Simulation summary

compound, space group, case, method, remark, result, experiment
FeNi6Al, P4/mmm, -, EAM (force field), -, min. optical phonon freq. at Γ (imag. as negative) 121.8 cm⁻¹, -
Pb2GeSe3, "P-3m1, No. 164", "P-3m1-type order, 17% pairs of dissimilar atoms", PET-MAD-S 1.6 (machine-learned potential), -, V/N 27.1 Å^3/atom, -
InBAsSb, "R3m, No. 160", -, PET-OMAD-S (machine-learned potential), -, bulk modulus B_0 67 GPa, -
scandium yttrium nitride Sc5Y2N7, "C2/m, No. 12", -, MACE-MPA-0 (machine-learned potential), -, G_Hill 145.1 GPa; Young's modulus E in the Hill approximation 344.4 GPa; Poisson's ratio (Voigt–Reuss–Hill average) 0.187; v_L (polycrystal) 8.916 km/s; polycrystalline transverse sound velocity 5.533 km/s; elastic-constant Debye temperature T_D 781.8 K, -
CdI2, -, sheet, DFT (r2SCAN), -, CBM depth below vacuum 3.75 eV, -
GeHf5N8, "R-3m, No. 166", -, DFT (PBEsol), -, volumetric mass density 10.18 g cm⁻³; ⟨d_NN⟩ 2.076 Å; length of lattice vector a 6.357 Å; unit-cell parameter c 15.06 Å; average distance from the Hf site to its first coordination shell 2.134 Å, -
PtAsF, -, "ultrathin sheet, +3% in-plane uniaxial strain perpendicular to the shortest lattice vector", hybrid DFT (HSE06), doubtful, CBM depth below vacuum 4.08 eV, -
hafnium zirconium titanium selenide HfZrTi2Se8, "C222, No. 21", "(010) biaxial strain, ε = -1.5%", DFT (PBEsol), -, calculated band gap 0.00 eV, -
silver nitrate (AgNO3), "R3m, No. 160", -, GW (G0W0 from PBE), -, calculated E_g^dir 4.765 eV, -
CsInS2, I4/mcm, -, DFT (PBEsol), -, min. optical phonon freq. at Γ (imag. as negative) 46.75 cm⁻¹; one-third of the trace of the high-frequency dielectric tensor 4.883; orientationally averaged refractive index in the long-wavelength limit 2.210; optical birefringence (extraordinary minus ordinary) 0.292, -
potassium aluminum molybdate (KAlMo2O8), "P-3m1, No. 164", under 4.5 GPa pressure, HSE06@PBE, -, calculated band gap 5.75 eV, -
alpha-gallium phosphate, -, -, DFT (LDA), -, calculated E_g^dir 4.330 eV, band gap 7.1 eV